Computed values

We ran M11-L on monoclinic Al2Te3 [Cc, no. 9] (at 1 GPa) and found that its calculated electronic band gap is 2.02 eV. In the lab, Al2Te3 (phase not stated) at ambient pressure shows a band gap of 2.4 eV.

When tetragonal In2Ga2BAs5 [I-4m2, no. 119] (+1.5% uniaxial strain along [110]) is calculated with PBEsol+D3(BJ), the calculated electronic band gap is 0.00 eV.

We ran r2SCANh on triclinic BaAl2SiSe6 [P1, no. 1] (-1.2% biaxial strain in the (010) plane) and found that its calculated electronic band gap is 3.35 eV.

When tetragonal Li4OBr2 [I4/mmm, no. 139] (+0.75% uniaxial strain along [110]) is calculated with LDA, the calculated electronic band gap is 4.39 eV.

We ran r2SCANh on orthorhombic Ga2AlNP2 [Imm2, no. 44] (at 2 GPa) and found that its calculated electronic band gap is 1.29 eV.

We ran DD-RSH-CAM on wurtzite-derived Zn2PN3 (-1% uniaxial strain along [100]) and found that its calculated electronic band gap is 4.93 eV. As measured, unstrained Zn2PN3 (Cmc21) has a band gap of 3.8 eV (powder, 295 K, diffuse reflectance).

We ran SCAN+rVV10 on monoclinic Na2CuAg3Cl6 [C2, no. 5] (-2.4% biaxial strain in the (100) plane) and found that its calculated electronic band gap is 1.27 eV.

We ran r2SCAN on hexagonal YZn2 [P-62m, no. 189] and found that its calculated electronic band gap is 0.00 eV.

When cubic BaAg5 [F-43m, no. 216] is calculated with MN15-L, the calculated electronic band gap is 0.00 eV.

When tetragonal CdZn5Te6 [P-4m2, no. 115] is calculated with PBEsol, the calculated electronic band gap is 1.07 eV.

When monoclinic La2LuAlO6 [P2_1/c, no. 14] is calculated with HSE06, the calculated electronic band gap is 6.12 eV.

We ran SCAN+rVV10 on ZrV2C [P63/mmc] and found that its calculated electronic band gap is 0.00 eV.

When orthorhombic CaLaPt4 [Immm, no. 71] is calculated with HSE06, the calculated electronic band gap is 0.00 eV.

When cubic Ba2AlTaO6 [Fm-3m, no. 225] is calculated with HSEsol, the calculated electronic band gap is 5.22 eV.

When rhombohedral Ag3TeF [R3, no. 146] is calculated with HSE06, the calculated electronic band gap is 1.17 eV.

We ran mBEEF on hexagonal Mg3BN3 [P6_3/mmc, no. 194] (-1.5% uniaxial strain along [1-100]) and found that its calculated electronic band gap is 2.10 eV.

When tetragonal BaMn2Bi2 [I4/mmm, no. 139] (at 0.5 GPa) is calculated with r2SCAN+rVV10, the calculated electronic band gap is 0.39 eV.

When MnGe4 [Im-3m] is calculated with HSE06, the calculated electronic band gap is 0.00 eV.

When orthorhombic V3Mo [Immm, no. 71] is calculated with HSE06, the calculated electronic band gap is 0.00 eV.

When monoclinic ordered ScAl0.25Ga0.75 [Cm, no. 8] is calculated with HSE06, the calculated electronic band gap is 0.00 eV.

When orthorhombic Y2NiZnSi2 [Pmm2, no. 25] is calculated with HISS, the calculated electronic band gap is 0.00 eV.

When tetragonal ordered HgSn0.5Si0.5As2 [I-4, no. 82] is calculated with HSE06, the calculated electronic band gap is 0.00 eV.

When orthorhombic Li3Cl2At [Imm2, no. 44] (-1.2% biaxial strain in the (001) plane) is calculated with HSE06, the calculated electronic band gap is 4.09 eV.

We ran MN12-SX on orthorhombic SrN6 [Fddd, no. 70] (at 2.5 GPa) and found that its calculated electronic band gap is 5.04 eV.

When tetragonal MgCo [P4/mmm, no. 123] is calculated with HSE06, the calculated electronic band gap is 0.00 eV.

When rhombohedral InAl4P3Bi2 [R3m, no. 160] (on the lattice of InAl4P3Sb2) is calculated with HSE06, the calculated electronic band gap is 0.49 eV.

When Y2InS [R-3m] (on the lattice of Sc2InS) is calculated with r2SCAN, the calculated electronic band gap is 0.00 eV.

We ran N12 on monoclinic Cd4MgZnSe5Te [Cm, no. 8] (-2% biaxial strain in the (001) plane) and found that its calculated electronic band gap is 0.73 eV.

When orthorhombic ordered AlAs0.25Sb0.75 [Pmm2, no. 25] (on the lattice of Ga4AsSb3) is calculated with HSE06, the calculated electronic band gap is 1.48 eV.

We ran HSE06 on trigonal BaRhO6I [P312, no. 149] (+4.5% shear strain between [11-20] and [0001]) and found that its calculated electronic band gap is 3.36 eV.

When cubic Li2CaSi [F-43m, no. 216] is calculated with LDA, the calculated electronic band gap is 0.32 eV.

We ran HSE06 on MgZnO2 [R3m] (-1.5% biaxial strain in the (0001) plane) and found that its calculated electronic band gap is 3.20 eV. Experimentally, Mg0.5Zn0.5O (alloy) has a band gap of 4.5 eV (film).